CaGa2H2 [P-3m1, trigonal]
functional: DFT-PBEsol
DOS within ~0.2 eV of E_F: 0.053 states/eV per atom

HgNd2O6Sn [P4/mmm, tetragonal]
functional: DFT-PBEsol
DOS within ~0.2 eV of E_F: 0.765 states/eV per atom
spin polarisation of the electronic states near the Fermi level: 92.87 %
maximum site-projected spin moment: 3.146 μB

RbS2Se2TlYb2 [R3m, rhombohedral], ε_biax = -3.6% in the (0001) plane
functional: DFT-PBEsol
remark: doubtful
DOS within ~0.2 eV of E_F: 1.487 states/eV per atom
E(ε) − E(0): 14.89 meV atom⁻¹

MnPtNi6 [P4/mmm], +1% uniaxial strain along [110]
functional: DFT-PBEsol
DOS within ~0.2 eV of E_F: 1.577 states/eV per atom
spin polarisation of the electronic states near the Fermi level: -32.20 %
maximum site-projected spin moment: 3.108 μB
E(ε) − E(0): 0.885 meV atom⁻¹
uniaxial stress σ (positive in tension): 2.555 GPa

CuNiS2Se2 [P2/m, monoclinic], uniaxial [001] strain of +1%
functional: DFT-PBE
DOS within ~0.2 eV of E_F: 0.579 states/eV per atom

Ti3Mn3InSb [Amm2]
functional: DFT (r2SCAN)
remark: doubtful
DOS within ~0.2 eV of E_F: 0.737 states/eV per atom
spin polarisation of the electronic states near the Fermi level: 1.44 %
maximum site-projected spin moment: 3.291 μB

B1 HfN
functional: DFT-PBE
DOS within ~0.2 eV of E_F: 0.310 states/eV per atom
average v_F: 10.70 10⁵ m/s
G_H: 158.9 GPa
aggregate Young's modulus Y (VRH): 399.0 GPa
second-order elastic constant C12: 111.1 GPa
second-order elastic constant C44: 119.5 GPa
measured: shear modulus 202 GPa (cubic), Young's modulus 420 GPa (ceramic, 298 K, stoichiometric, porosity unknown), C12 119 GPa (rock salt), C44 150 GPa (295 K, neutron scattering)

BrZr [R-3m, rhombohedral], lattice fixed to that of ZrCl
functional: PBE+D3(BJ)
remark: doubtful
DOS within ~0.2 eV of E_F: 0.215 states/eV per atom

Sr2ZrRuO6 [I4/m]
functional: DFT (r2SCAN)
DOS within ~0.2 eV of E_F: 0.256 states/eV per atom
spin polarisation of the electronic states near the Fermi level: -100 %
maximum site-projected spin moment: 1.458 μB

monoclinic Cr3Se4 [C2/m, monoclinic], uniaxial [010] strain of +0.8%
functional: DFT (LDA)
DOS within ~0.2 eV of E_F: 0.331 states/eV per atom
spin polarisation of the electronic states near the Fermi level: 87.97 %
maximum site-projected spin moment: 3.730 μB
measured: unstrained Cr3Se4 (C2/m): ordered moment 3 μB (for Cr, 4.2 K, Cr II site)

Au2In2SbSn [P-4m2, tetragonal]
functional: RPBE
DOS within ~0.2 eV of E_F: 0.417 states/eV per atom

CrRh3 [Pm-3m, cubic]
functional: DFT (LDA)
DOS within ~0.2 eV of E_F: 0.894 states/eV per atom
average v_F: 4.797 10⁵ m/s
spin polarisation of the electronic states near the Fermi level: 40.46 %
maximum site-projected spin moment: 1.458 μB